Within rSCAN, GaAlSb₂ in No. 115 (+1.2% biaxial strain in the (001) plane) is found to have a volume of 29.6 Å³/atom. 2H-stannic sulfide (+2% biaxial strain in the (0001) plane) was studied in r²SCAN+D3(BJ), where its volume equals 23.5 Å³/atom. Within PET-OMAD-S (machine-learned potential), InAl₃N₂As₂ in No. 115 is found to have a volume of 16.5 Å³/atom. BaPbW2O8 in I-4 was studied in rSCAN, where its volume equals 15.7 Å³/atom. Within PBE+D2, antifluorite dilithium sulfide (at 1.5 GPa) is found to have a volume of 15.0 Å³/atom. Experimentally, Li2S (Fm-3m) at ambient pressure has a volume of 15.62 Å³/atom (diffraction). Within MS2, antifluorite Rb2S in Fm-3m is found to have a volume of 38.8 Å³/atom. In the lab, it shows a volume of 37.31 Å³/atom (diffraction). matlockite-type CaFCl was studied in PET-OMAD-S+D3(BJ) (machine-learned potential), where its volume equals 16.1 Å³/atom. When CaFCl (P4/nmm) is measured, the volume is 17.23 Å³/atom (diffraction). alpha-Ti in P63/mmc was studied in PBEsol, where its volume equals 16.7 Å³/atom. In experiments on it, the volume is 17.64 Å³/atom (diffraction).